Simulation summary

PET-OMat-S (machine-learned potential) predicts that Co4AgPd (space group P4/mmm) has a volume per atom of 13 A^3/atom.

r2SCAN+rVV10 gives Fe3PtNi12 (space group P4/mmm) a volume per atom of 11 A^3/atom.

r²SCAN gives YFe2Al2 (space group I4/mmm) a volume per atom of 17 A^3/atom.

PBEsol gives Mo6PtNi2 (space group P-3m1) a volume per atom of 14 A^3/atom.

r²SCAN gives La2Pd2Tl (space group P4/mbm) (at 4.5 GPa) a volume per atom of 24 A^3/atom.

r²SCAN gives In6NP4As (space group P3m1) a volume per atom of 24 A^3/atom.

r2SCAN+rVV10 predicts that ordered GeS0.5Se0.5 (space group Pmn2_1) (+1.6% biaxial strain in the (010) plane) has a volume per atom of 23 A^3/atom.

PBEsol predicts that TaAlGe (space group I4mm) has a volume per atom of 16 A^3/atom.

Experiment gives Cs2S5 (P212121) a volume of 31.99 Å³/atom (diffraction). HSE06 gives dicesium pentasulfide (Cs2S5) (space group C2/m) a volume per atom of 30 A^3/atom.

r²SCAN gives Sc3As2Se (space group P6_3/mmc) a volume per atom of 21 A^3/atom.

r²SCAN predicts that Ta2Ni12Si7 (space group P-3) has a volume per atom of 12 A^3/atom.

HSE06+D3 predicts that Bi4As2Se3 (space group P-3m1) (+0.75% uniaxial strain along [1-100]) has a volume per atom of 28 A^3/atom.